First-principles data

With DFT-HSE06, we obtain for ordered Mo₁.₅W₀.₅N (No. 25) (+2% uniaxial strain along [001], other dimensions held) a lowest optical phonon frequency at Γ (imaginary shown as negative) of 128.8 1/cm.
Calculations on HfS₂Se₄Sn₂ (No. 156) with r2SCAN+rVV10 yield a lowest optical phonon frequency at Γ (imaginary shown as negative) of 18.10 1/cm.
With PBEsol+DMFT, we obtain for GaOTi (No. 129) a largest screened d-shell local moment in the paramagnetic phase of 0.171 μ_B, a maximum equal-time d-shell moment of 1.567 μ_B and a quasiparticle mass enhancement 1/Z of 1.217.
Calculations on ordered Hg₀.₂₅Zn₀.₅Cd₀.₂₅Te (No. 6) with DFT-HSE06 yield a mean interatomic distance between zinc and its 4 nearest neighbouring atoms of 2.678 angstrom and a mean interatomic distance between cadmium and its 4 nearest neighbouring atoms of 2.826 angstrom.
With PET-OMat-S (machine-learned potential), we obtain for CsH₆InLiRb (No. 156) a VRH shear modulus G of 8.79 GPa, a VRH-averaged elastic modulus E of 22.07 GPa, a C11 of 28.40 GPa, a C12 of 10.41 GPa, a C13 of 1.25 GPa and a C33 of 54.61 GPa.
Calculations on Al2BP2As (P3m1) (-0.5% biaxial strain in the (10-10) plane) with DFT-PBEsol yield a lowest optical phonon frequency at Γ (imaginary shown as negative) of 84.48 1/cm, an isotropic average of the lattice thermal conductivity tensor at 300 K of 39.95 W/(m·K), a κ_lat ⊥ c at 300 K of 43.89 W/(m·K), a κph ∥ c at 300 K of 32.08 W/(m·K) and a directionally averaged lattice thermal conductivity at 300 K without isotope scattering of 40.20 W/(m·K).
Calculations on IrSn₂ (No. 225) with MACE-MPA-0 (machine-learned potential) yield a V/N of 21.8 Å^3/atom. Measurements on it find a volume of 21.22 Å³/atom (diffraction).
Calculations on ordered Mg₀.₂₅Cd₀.₇₅Se (No. 215) with PET-MAD-S 1.6 (machine-learned potential) yield an isotropic average of the lattice thermal conductivity tensor at 300 K of 5.884 W/(m·K) and a directionally averaged lattice thermal conductivity at 300 K without isotope scattering of 6.005 W/(m·K).
Calculations on B₂BaRh₃ (No. 191) (-1% biaxial strain in the (0001) plane) with DFT-HSE06 yield a calculated bandgap energy of 0.00 eV.
Calculations on Au₂CdI₄ (No. 121) with DFT-HSE06 yield a formation energy per atom of -0.40 eV/atom.
Calculations on AsFMgO₄Sr (No. 15) with DFT-PBEsol yield a formation energy per atom of -2.55 eV/atom.
With DFT (LDA), we obtain for MoRh (No. 187) (on the lattice of RuRh) a calculated bandgap energy of 0.00 eV. As measured, unstrained MoRh (phase not stated) has a band gap of 0 eV (a metal, no gap).
Calculations on AgAl₂CuS₂Te₂ (No. 5) with optPBE-vdW yield a V/N of 25.0 Å^3/atom.
With LDA (VWN), we obtain for ordered ZnIn₀.₅Ga₁.₅O₄ (No. 166) (remark: doubtful) a reciprocal of the direction-averaged inverse hole effective mass of 1.902 m_0.
Calculations on Ba₂O₆RuTl (No. 225) (on the lattice of Ba2RuAlO6) with DFT-PBEsol yield a magnetic moment per atom of 0.30 μ_B/atom.
With N12, we obtain for In2AlBAs4 (Amm2) (+0.75% biaxial strain in the (001) plane) a ΔE vs. the undeformed cell of 0.748 meV/atom and a direction-averaged in-plane stress σip (positive for tension) of 0.776 GPa.